According to HISS, the (100) facet of FrLiZnPo₂ [I-4m2] (6.8 Å film) has a calculated lowest direct band-gap energy E_dir of 1.581 eV. At the HSE06@PBE level, CdSeO₄ [Pmn2₁] shows a calculated lowest direct band-gap energy E_dir of 4.172 eV. According to DFT-HSE06, the (010) facet of SnSi₆C [Cm] (5.5 Å film) has a calculated lowest direct band-gap energy E_dir of 0.459 eV. At the HSE12s level, the (100) facet of KHI₂ [I4/mcm] (3.9 Å film) shows a calculated lowest direct band-gap energy E_dir of 4.978 eV. At the DFT-HSE06 level, the (110) facet of NaCl-type LiI (4.2 Å film) shows a calculated lowest direct band-gap energy E_dir of 4.840 eV. In experiments on bulk LiI (NaCl structure, Fm-3m), the band gap is 6.1 eV. According to DFT-HSE06, KScO₂ [P6₃/mmc] has a calculated lowest direct band-gap energy E_dir of 6.034 eV. At the DFT-HSE06 level, the (100) facet of Al₆AsSb₅ [C2] (12.9 Å film) shows a calculated lowest direct band-gap energy E_dir of 1.281 eV. At the DFT-HSE06 level, the (010) facet of Cs₂OsO₂F₄ [C2/m] (12.6 Å film) shows a calculated lowest direct band-gap energy E_dir of 2.783 eV. At the DFT-r2SCAN level, the (001) facet of InTaO₄ [C2/m] (19.9 Å film) shows a calculated lowest direct band-gap energy E_dir of 3.456 eV. At the HSE12s level, the (001) surface of BaCu2Se2 [Pnma] (5.3 Å film) shows a calculated lowest direct band-gap energy E_dir of 1.484 eV. Experiment gives bulk BaCu2Se2 (Pnma) a band gap of 1.63 eV (diffuse reflectance). At the HSE06@PBE level, the (001) facet of KHgSe [C2/m] (7.2 Å film) shows a calculated lowest direct band-gap energy E_dir of 1.727 eV. At the DFT-HSE06 level, the (100) facet of LiAuS₂ [C2/m] (10.1 Å film) shows a calculated lowest direct band-gap energy E_dir of 2.074 eV. According to r2SCAN+D3(BJ), a sheet of SbSeCl [C2/m] (4 layers) has a calculated lowest direct band-gap energy E_dir of 1.294 eV. At the HSE12 level, the (101) facet of Sr₂SbBr [I4₁/amd] (11.6 Å film) shows a calculated lowest direct band-gap energy E_dir of 2.091 eV. According to HISS, the (110) surface of AgCl [P42/mnm] (22.5 Å film) (remark: doubtful: the cells may differ in a second way, such as a distortion that only some of them made, so their differences needn't come from the stated change) has a calculated lowest direct band-gap energy E_dir of 3.144 eV. As measured, bulk AgCl (Fm-3m) has a smallest direct gap of 5.1 eV (roughly, at an unstated temperature, from the absorption edge). At the rVV10 level, a 2D sheet of USb₂O₆ [C2/m] (1 layer) shows a calculated lowest direct band-gap energy E_dir of 2.115 eV. According to sX-LDA, the (110) facet of Li₄UO₅ [I4/m] (4.7 Å film) has a calculated lowest direct band-gap energy E_dir of 3.890 eV. According to DFT-r2SCAN, the (100) surface of Cu2AlBS4 [I-4] (5.1 Å film) (remark: doubtful: the cells may differ in a second way, such as a distortion that only some of them made, so their differences needn't come from the stated change) has a calculated lowest direct band-gap energy E_dir of 1.322 eV. According to DFT-r2SCAN, ordered Sr₀.₅Ca₁.₅Ge [Pmc2₁] has a calculated lowest direct band-gap energy E_dir of 0.694 eV. According to DFT-HSE06, LiSO3F [C2/m] has a calculated lowest direct band-gap energy E_dir of 8.155 eV. According to DFT-HSE06, the (100) surface of In4GaP5 [I-4m2] (4.1 Å film) has a calculated lowest direct band-gap energy E_dir of 2.216 eV. In experiments on bulk Ga0.2In0.8P (alloy, F-43m), the band gap is 1.54 eV (single crystal, 300 K, direct, absorption). According to DFT-HSE06, the (110) facet of AgBSe₂ [I-42d] (4.0 Å film) has a calculated lowest direct band-gap energy E_dir of 3.125 eV. According to DFT-HSE06, RhAsP [P2₁/c] has a calculated lowest direct band-gap energy E_dir of 1.006 eV. According to sX-LDA, the (111) facet of Rb₂PdF₆ [Fm-3m] (14.8 Å film) has a calculated lowest direct band-gap energy E_dir of 5.245 eV.